Simulation summary

## ScSn in Cmcm, no spin
r²SCAN results
density: 5.72 g/cm3
energy of cohesion: 4.30 eV per atom
density of states at the Fermi energy: 0.569 per eV per atom

## (0001) rhombohedral Ni3Ge2 surface in R-3m, rhombohedral, no spin
r²SCAN results
surface energy per unit area: 1.43 J/m²

## monoclinic Ca2Pd2O5 in P21/m, monoclinic
r²SCAN results
formation enthalpy: -1.74 eV per atom

## (111) cubic Cs2CuSbCl6 surface in Fm-3m, cubic
r²SCAN results
surface energy per unit area: 0.12 J/m²

## ordered chalcopyrite zinc tin phosphide
HSE results
calculated minimum direct band gap: 1.68 eV
calculated fundamental gap including spin–orbit effects: 1.65 eV
experiment: band gap 1.6 eV (chalcopyrite), band gap 1.6 eV (chalcopyrite, direct, approximate value)

## Fe2ZnAl3 in I4122
r²SCAN results
largest atom-resolved magnetic moment: 2.02 μ_B
spontaneous magnetization: 0.00 T
absolute spin polarisation at the Fermi level: 0.00 %
energy by which FM order is favored over the best competing order: -46 meV per magnetic atom

## monoclinic Sn2RuSe6 in C2/m, monoclinic
r2SCAN+rVV10 results
mean atomic volume: 23.2 Å³/atom

## (201) orthorhombic LiNi2Fe3O4(BO3)2 surface in Pbam, orthorhombic
r2SCAN+U results
ionisation energy: 5.44 eV

## monoclinic Zr4RuSi4 in C2/m, monoclinic
r²SCAN results
bulk modulus K: 164 GPa

## hexagonal MoGaB in P-6m2, hexagonal
r²SCAN results
magnetization M: 0.00 μ_B/atom

## BaLaO2 in R-3m
r²SCAN results
remark: the magnetic order is undecided
largest atom-resolved magnetic moment: 0.32 μ_B
spontaneous magnetization: 0.00 T
absolute spin polarisation at the Fermi level: 13 %
energy by which FM order is favored over the best competing order: 0.0 meV per magnetic atom

## TiGeSb2S6 in P6322, (10-10) surface
r2SCAN+rVV10 results
surface energy per unit area: 0.23 J/m²

## HoOCl in P4/ncc, orbitals: Cl Ho O
r2SCAN+rVV10 results
Cl s contribution to the monolayer conduction band minimum: 4 %
monolayer CBM Cl(p) fraction: 1 %
Ho s contribution to the monolayer conduction band minimum: 55 %
Ho d character at the conduction band minimum of the free-standing monolayer: 34 %
O s contribution to the monolayer conduction band minimum: 0.00 %
monolayer CBM O(p) fraction: 1 %

## monoclinic Cu3WO5 in Pm, monoclinic
r2SCAN+U results
largest atom-resolved magnetic moment: 0.58 μ_B
spontaneous magnetization: 0.00 T
energy by which FM order is favored over the best competing order: -16 meV per magnetic atom

## monoclinic VSb3S6 in P21/m, monoclinic
r2SCAN+rVV10 results
remark: the magnetic order is undecided
largest atom-resolved magnetic moment: 1.71 μ_B
spontaneous magnetization: 0.10 T
energy by which FM order is favored over the best competing order: 0.0 meV per magnetic atom

## tetragonal Nb7O17 in P-4m2, tetragonal
r²SCAN results
calculated E_gap: 0.00 eV

## triclinic SmPtGeBr7 in P-1, triclinic
r2SCAN+rVV10 results
remark: 4f moments left out
magnetization M: 0.00 μ_B/atom

## tetragonal Co2PtSn in I-4m2, tetragonal
r²SCAN results
bulk modulus K: 153 GPa

## tetragonal Fe7Mo3O18 in P42/mcm, tetragonal
r2SCAN+U results
mean atomic volume: 11.8 Å³/atom

## monoclinic BiPO4 (bismuth phosphate) in C2/c, monoclinic
HSE results
calculated minimum direct band gap: 4.90 eV
calculated fundamental gap including spin–orbit effects: 4.04 eV
experiment: BiPO4 (phase not stated): band gap 4.2 eV (approximate value)

## Zn2Be3O3Te2 in P321
HSE results
calculated minimum direct band gap: 1.31 eV

## hexagonal CuFeSc2O5 in P-6m2, hexagonal, transition: Néel
HSE06 fit to orders results
Weiss temperature θ from exchange constants fitted to HSE06 spin-configuration energies: -1294 K

## orthorhombic ScGa2N3 in Imm2, orthorhombic
r²SCAN results
formation enthalpy: -1.03 eV per atom

## monoclinic BeB2C2 in Pm, monoclinic
r²SCAN results
magnetization M: 0.00 μ_B/atom